rocksalt titanium nitride (No. 225), +2% biaxial strain in the (001) plane by PET-OMAD-S (machine-learned potential) → volume 9.6 Å³/atom; vs measured: unstrained TiN (Fm-3m): volume = 9.49 Å³/atom (diffraction)